Q: What does HSE06 hybrid DFT give for tetragonal Ce$_2$OBr [#119]?
A: The calculated band gap is 0.00 eV.

Task: estimate the r2SCAN meta-GGA result for V6ReSb [Pm-3].
Answer: incompressibility 207 GPa

Q: What does r2SCAN meta-GGA give for Au3Zn [I4/mcm]?
A: The volume per atom is 16.7 Å³ per atom.
As measured, Au3Zn (Cmce) has a volume of 16.26 Å³/atom (diffraction).

Q: What does r2SCAN meta-GGA give for cubic Li$_2$BeH$_4$ [#216]?
A: The volume per atom is 10.1 Å³ per atom.
Experiment gives Li2BeH4 (P21/c) a volume of 8.76 Å³/atom (293 K, diffraction).

Q: What does r2SCAN+U give for TiOF2 [P3121]?
A: The calculated direct band gap is 3.56 eV.

Task: estimate the r2SCAN+rVV10 result for monoclinic Cu$_2$IO$_6$ [#3] (remark: the magnetic order is undecided).
Answer: magnetic moment 0.00 Bohr magnetons per atom

Task: estimate the r2SCAN meta-GGA result for orthorhombic Ba$_2$Sc$_2$O$_5$ [#55].
Answer: ρ$_{calc}$ 5.24 g/cm³, energy relative to competing phases 18 meV/atom and E$_{coh}$ 6.35 eV atom⁻¹

Task: estimate the the learned potential PET-OMATPES, at its own relaxed structure and not DFT's result for CsNp2O7 [Pba2].
Answer: volume V after geometry optimisation with a machine-learned force field 18.37 Å³ per atom, MLIP formation energy (MLIP-relaxed structures) -2.751 eV atom⁻¹ and machine-learned force field energy above the hull of competing phases at MLFF-optimised geometries 31 meV/atom

Task: estimate the optB86b-vdW result for monoclinic BPN$_2$F$_2$ [#4].
Answer: calculated E$_g$ (freestanding monolayer) 5.85 eV

Task: estimate the r2SCAN meta-GGA result for rhombohedral CoAlO$_3$ [#161].
Answer: energy relative to competing phases 12 meV/atom

Task: estimate the r2SCAN meta-GGA result for orthorhombic Mg$_2$ZnNi$_3$O$_6$ [#47].
Answer: calculated band gap 2.47 eV

Task: estimate the r2SCAN+rVV10 result for tetragonal Cr$_2$Mn$_2$Ge$_2$N [#119].
Answer: incompressibility 102 GPa

Q: What does r2SCAN+rVV10 give for monoclinic BeGeF$_4$ [#11]?
A: The magnetic moment is 0.00 Bohr magnetons per atom.

Q: What does r2SCAN meta-GGA give for tetragonal Y$_2$Be$_4$O$_7$ [#81]?
A: The incompressibility is 150 GPa.

Q: What does r2SCAN meta-GGA give for tetragonal NaFeP [#129] (non-spin-polarized)?
A: The volume per atom is 15.8 Å³ per atom.

Q: What does r2SCAN+rVV10 give for orthorhombic RbOH·2H$_2$O [#26]?
A: The ρ$_{calc}$ is 2.46 g/cm³, the energy relative to competing phases is 21 meV/atom and the E$_{coh}$ is 3.58 eV atom⁻¹.

Task: estimate the r2SCAN+rVV10 result for monoclinic Cs$_2$Ag$_2$F$_9$ [#12].
Answer: volume per atom 18.1 Å³ per atom

Task: estimate the r2SCAN meta-GGA result for triclinic Bi$_2$Si$_2$O$_7$ [#2] (non-spin-polarized).
Answer: ρ$_{calc}$ 6.52 g/cm³ and E$_{coh}$ 5.34 eV atom⁻¹

Q: What does r2SCAN meta-GGA give for monoclinic NiPdF$_4$ [#14]?
A: The volume per atom is 11.3 Å³ per atom.

Q: What does r2SCAN meta-GGA give for hexagonal Ti$_2$Fe$_3$Ni [#194]?
A: The ρ$_{calc}$ is 6.83 g/cm³, the energy relative to competing phases is 60 meV/atom, the E$_{coh}$ is 4.88 eV atom⁻¹ and the DOS at the Fermi level is 0.90 per eV per atom.

Q: What does r2SCAN meta-GGA give for triclinic Ba$_2$(CO$_3$)(TeO$_3$) [#2]?
A: The magnetic moment is 0.00 Bohr magnetons per atom.

Task: estimate the r2SCAN+rVV10 result for hexagonal Fe$_2$Ga$_2$S$_5$ [#194].
Answer: E$_{form}$ -0.66 eV atom⁻¹

Task: estimate the r2SCAN meta-GGA result for tetragonal RbFeCuAs$_2$ [#119].
Answer: largest atom-resolved magnetic moment 2.86 μ_B, μ$_{0M}$ 0.00 T, unsigned degree of spin polarisation at E$_F$ 0.0 % and E(lowest non-FM order) − E(FM) -229 meV per magnetic atom

Q: What does HSE06 hybrid DFT give for BaSrLu2O5 [P4/mmm]?
A: The volume per atom is 16.4 Å³ per atom.

Task: estimate the r2SCAN meta-GGA result for tetragonal LiFe$_2$N$_2$ [#115].
Answer: ρ$_{calc}$ 4.89 g/cm³, energy relative to competing phases 216 meV/atom and E$_{coh}$ 4.19 eV atom⁻¹

Task: estimate the r2SCAN meta-GGA result for triclinic BeV$_2$O$_6$ [#2].
Answer: volume per atom 21.5 Å³ per atom

Task: estimate the r2SCAN+rVV10 result for tetragonal BaCu$_2$P$_4$ [#139].
Answer: ρ$_{calc}$ 4.91 g/cm³, energy relative to competing phases 48 meV/atom, E$_{coh}$ 4.07 eV atom⁻¹ and DOS at the Fermi level 0.28 per eV per atom

Task: estimate the r2SCAN meta-GGA result for tetragonal Ta$_2$CN [#123].
Answer: volume per atom 10.9 Å³ per atom

Task: estimate the a test of r2SCAN+U's magnetic order (no splitting calculated) result for double perovskite La$_2$CoIrO$_6$.
Answer: mean altermagnetic spin-splitting energy calculated with the HSE06 hybrid functional 0.000 eV

Task: estimate the an optimally tuned hybrid with spin-orbit coupling result for rhombohedral AcOF [#166].
Answer: calculated band gap 6.32 eV

Task: estimate the r2SCAN+rVV10 result for orthorhombic AgHgSI [#51].
Answer: E$_{form}$ -0.27 eV atom⁻¹

Task: estimate the r2SCAN+rVV10 result for NiAs-type CuSn.
Answer: volume per atom 18.3 Å³ per atom
Experimentally, it has a volume of 19.33 Å³/atom (diffraction).